The (11-20) surface of ferroelectric LiNbO3 (space group R3c) (5.1 Å film) was studied in HSE06@PBE, where its theoretical E_gap equals 5.53 eV. In experiments on bulk LiNbO3 (R3c), the band gap is 4.0 eV (approximate).
Within PBE+D3, body-centered cubic Sr is found to have a theoretical E_gap of 0.00 eV. As measured, Sr (fcc, Fm-3m) has a band gap of 0 eV (a metal, no gap).
Al2InB3Sb5As (space group P1) was studied in hybrid DFT (HSE06), where its theoretical E_gap equals 0.47 eV.
Within PBE+D3(BJ), a two-dimensional (2D) nanosheet of BiSbTe3 (space group P21/m) (number of layers: 1) is found to have a theoretical E_gap of 0.87 eV.
Within AM05, zinc-blende FeN (space group F-43m) is found to have a theoretical E_gap of 0.00 eV.
YScInN3 (110) (space group I4mm) (9.3 Å slab) was studied in DFT (LDA), where its theoretical E_gap equals 0.86 eV.
Within PBE0@PBE, Rb2Sn2O3 (space group R-3m) is found to have a theoretical E_gap of 2.34 eV.
The (11-20) surface of NiCuAl3 (space group P-3m1) (8.1 Å film) was studied in DFT-PBEsol, where its theoretical E_gap equals 0.00 eV.
Within RPBE, c-BN (110) (11.5 Å slab) is found to have a theoretical E_gap of 2.53 eV. Experiment gives bulk BN (cubic, F-43m) a band gap of 6.0 eV (uncertainty 0.5 eV, X-ray emission spectra).
LiAlS2 (space group R3m) was studied in GW (G0W0 from PBE), where its theoretical E_gap equals 3.17 eV.
Within DFT-PBE, a two-dimensional (2D) nanosheet of BAs (space group Fmm2) (3 layers thick) is found to have a theoretical E_gap of 0.35 eV. Measurements on bulk BAs (F-43m) find a band gap of 1.8 eV (approximate value).
FeB-type HfSi (010) (3.8 Å slab) was studied in DFT-PBEsol, where its theoretical E_gap equals 0.00 eV.
Within PBE0+D3(BJ)-ATM, the (11-20) surface of Li4AgCuSb2 (space group R3m) (11.5 Å film) is found to have a theoretical E_gap of 1.25 eV.
A two-dimensional (2D) nanosheet of Bi4Sb2Te3S6 was studied in DFT (r2SCAN), where its theoretical E_gap equals 0.92 eV.
Within GFN1-xTB (tight binding), B8P3N5 (space group Cm) is found to have a theoretical E_gap of 1.90 eV.
ordered CdS0.25Se0.25Te0.5 (space group Cm) was studied in HSE03, where its theoretical E_gap equals 0.75 eV.
Within DFT-PBE, ScGaAlN3 (space group Imm2) is found to have a theoretical E_gap of 1.64 eV.
Within PBE0@PBE, ZrSi3O8 (space group P2/m) is found to have a theoretical E_gap of 4.00 eV.
Within WC, WSSe (space group P-3m1) is found to have a theoretical E_gap of 0.67 eV. Experiment gives WSSe (P3m1) an optical gap of 1.89 eV (film, 1 layer, 4 K, reflectance contrast and photoluminescence).
ordered InAs0.5Sb0.5 (100) (space group Pmn21) (4.5 Å slab) was studied in rev-vdW-DF2, where its theoretical E_gap equals 1.14 eV. In experiments on InAs0.5Sb0.5 (alloy, zinc blende, F-43m), the band gap is 0.11 eV (film, 5 K, magneto-infrared transmission).
HfWO4 (space group Cmmm) was studied in DFT (LDA), where its theoretical E_gap equals 0.00 eV.
Within SCAN, Al2NP (11-20) (space group P3m1) (5.2 Å slab) is found to have a theoretical E_gap of 1.80 eV.
Within hybrid DFT (HSE06), ordered Hf0.25Zr0.25Ti0.5O2 (space group Pmmm) is found to have a theoretical E_gap of 3.30 eV.
The (010) surface of GeSiO4 (space group Cmmm) (6.2 Å film) was studied in rev-vdW-DF2, where its theoretical E_gap equals 2.33 eV.
Cd2ZnS3 (space group P3m1) was studied in HSE06+D3(BJ), where its theoretical E_gap equals 2.26 eV.
Within HSE06@PBE, the (010) surface of Ag2S (space group Cmcm) (14.8 Å film) is found to have a theoretical E_gap of 2.22 eV. Experimentally, bulk Ag2S (α, monoclinic) has a band gap of 1.0 eV (298 K, approximate value).
Within DFT-PBEsol, SrCaGe (space group Pnma) is found to have a theoretical E_gap of 0.40 eV.
Within HSE06@PBE, GeSi5 (100) (space group I-4m2) (7.8-Å-thick slab passivated with hydrogen) is found to have a theoretical E_gap of 1.88 eV.
Within DFT-PBEsol, ordered InP0.8Sb0.2 (11-20) (space group R3m) (6.4 Å slab) is found to have a theoretical E_gap of 0.46 eV.
Within DFT (r2SCAN), HfZrTiGeO8 (space group P222) is found to have a theoretical E_gap of 3.32 eV.
Within PBE0@PBE, a (110)-oriented film of AlAs (thickness ≈ 8 Å, Sb substituted for the outermost As) is found to have a theoretical E_gap of 1.67 eV.
Ge3N4 (space group P31c) was studied in DFT-PBE, where its theoretical E_gap equals 2.54 eV.